BiCu3S3 [P212121], on the r2SCAN structure by GLLB-SC → calculated lowest direct bandgap 2.25 eV [experiment: BiCu3S3 (P212121): smallest direct gap = 1.18 eV (film, 80 K, optical absorption onset)]
tetragonal SrC2 [I4/mmm] by r2SCANh → calculated lowest direct bandgap 3.58 eV
B4C [#8] by rVV10 → calculated lowest direct bandgap 3.24 eV [experiment: B4C (R-3m): band gap = 2.09 eV (optical measurements)]
beta-CdTeO3 [#62] by vdW-DF3-opt2 → calculated lowest direct bandgap 2.65 eV
α-SrTa2O6 by B3LYP → calculated lowest direct bandgap 5.08 eV [experiment: band gap = 4.4 eV (orthorhombic)]
LaVI5O16 [#14] by PBE+D3 → calculated lowest direct bandgap 0.82 eV
Cu4O3 [I41/amd] by SCAN → calculated lowest direct bandgap 0.90 eV [experiment: Cu4O3 (paramelaconite, I41/amd): smallest direct gap = 1.37 eV (film, 300 K, UV-Vis-NIR transmission and reflectance)]
KY(TeO3)2 [#62] by B3LYP → calculated lowest direct bandgap 5.00 eV